First-principles data

Q: What does TM give for the (0 0 1) surface plane of α-FeSi₂ (10.2 Å film)?
A: The computed bandgap is 0.00 eV.
As measured, bulk FeSi2 (beta (orthorhombic), Cmce) has a band gap of 0.81 eV (single crystal, 4 K, optical transmission).

Q: What does optB86b-vdW give for Se substituting for O (next to 1 Nb and 2 Sc) in wolframite-type ScNbO4 (P2/c) (1 in 16) (remark: doubtful: it includes the strain energy of another functional's geometry)?
A: The substitutional energy is 5.66 eV.

Q: What does HISS give for Pb_Ca⁰ (site 1 of 2) in Ca₂ZrPbO₆ (R3) (40-atom cell)?
A: The computed widest gap in the density of states around EF is 3.589 eV and the computed gap between the highest occupied and lowest unoccupied levels is 3.589 eV.

Task: estimate the HSE12+SOC result for N_P in Cd₃PCl₃ (Pm) (1 in 4).
Answer: computed widest gap in the density of states around EF 2.396 eV and computed gap between the highest occupied and lowest unoccupied levels 2.396 eV
When undoped Cd3PCl3 (phase not stated) is measured, the optical gap is 2.7 eV (UV-visible absorption).

Task: estimate the r2SCAN result for Ti₂CrAg (P4/mmm).
Answer: lattice parameter a 3.056 Å and lattice parameter c 6.611 Å

Task: estimate the vdW-DF-cx result for BaIr2Sn2 (Cmme).
Answer: D(E) averaged from about 0.4 eV below to about 0.4 eV above EF 0.609 states/eV per atom

Q: What does PBEsol give for Al substituting for Ni in NiF2 (Cmmm) (1 in 8) (remark: doubtful: it relaxed to a cell whose proportions differ from the given one's by over 8%)?
A: The total spin magnetic moment of the cell is 1.683 Bohr magnetons and the maximum local spin moment is 1.564 Bohr magnetons.

Q: What does r2SCAN give for Fe2GeSi (P4/mmm)?
A: The computed bandgap is 0.00 eV.